Simulation summary

DFT (r2SCAN) gives InMg2PN4 in No. 31 an electronic permittivity by r2SCAN of 4.69.
DFT (r2SCAN) gives NH3BH3 in Cmc21 an electronic permittivity by r2SCAN of 2.42.
DFT (r2SCAN) gives AlMg2AgS4 in No. 121 an electronic permittivity by r2SCAN of 4.46.
DFT (r2SCAN) predicts that AlCuSeS in No. 24 has an electronic permittivity by r2SCAN of 6.47.
DFT (r2SCAN) predicts that Bi3InSe6 in R3m has an electronic permittivity by r2SCAN of 13.88.
DFT (r2SCAN) predicts that ZnGa4As4S in R3m has an electronic permittivity by r2SCAN of 9.98.
DFT (r2SCAN) gives Ga4CaO7 in No. 15 an electronic permittivity by r2SCAN of 3.15.
DFT (r2SCAN) predicts that hexagonal Al4SiC4 has an electronic permittivity by r2SCAN of 7.12.
DFT (r2SCAN) gives ordered Ga0.5Al0.5N in No. 33 an electronic permittivity by r2SCAN of 4.74. When Ga0.5Al0.5N (alloy, P63mc) is measured, the electronic permittivity is 4.4 (film, in the basal plane, infrared ellipsometry).
DFT (r2SCAN) gives Ti(CO3)2 in Pa-3 an electronic permittivity by r2SCAN of 4.00.
DFT (r2SCAN) predicts that AlCuGeSe4 in No. 82 has an electronic permittivity by r2SCAN of 8.30.
DFT (r2SCAN) predicts that Ba2CdP2 in Cmc21 has an electronic permittivity by r2SCAN of 8.69.
DFT (r2SCAN) predicts that alpha-GaO(OH) in Pnma has an electronic permittivity by r2SCAN of 3.49.
DFT (r2SCAN) gives NbLi7O6 in No. 146 an electronic permittivity by r2SCAN of 3.39.
DFT (r2SCAN) predicts that Al4La2Ba6O15 in No. 9 has an electronic permittivity by r2SCAN of 3.75.
DFT (r2SCAN) predicts that sodium trivanadate in No. 11 has an electronic permittivity by r2SCAN of 4.17.
DFT (r2SCAN) predicts that rhodium(III) iodide in No. 12 has an electronic permittivity by r2SCAN of 8.09.
DFT (r2SCAN) gives Zn2TaN3 in Cmc21 an electronic permittivity by r2SCAN of 6.35.
DFT (r2SCAN) gives CdSiAsP in Cc an electronic permittivity by r2SCAN of 10.40.
DFT (r2SCAN) predicts that ilmenite-type zinc metatitanate has an electronic permittivity by r2SCAN of 5.32.
DFT (r2SCAN) gives Au4HgGe2S7 in No. 9 an electronic permittivity by r2SCAN of 7.78.
DFT (r2SCAN) predicts that Pb3SiO5 in No. 4 has an electronic permittivity by r2SCAN of 4.91.
DFT (r2SCAN) predicts that KLaSiO4 in Pnma has an electronic permittivity by r2SCAN of 3.31.
DFT (r2SCAN) predicts that PbCs2Br6 in No. 225 has an electronic permittivity by r2SCAN of 4.20.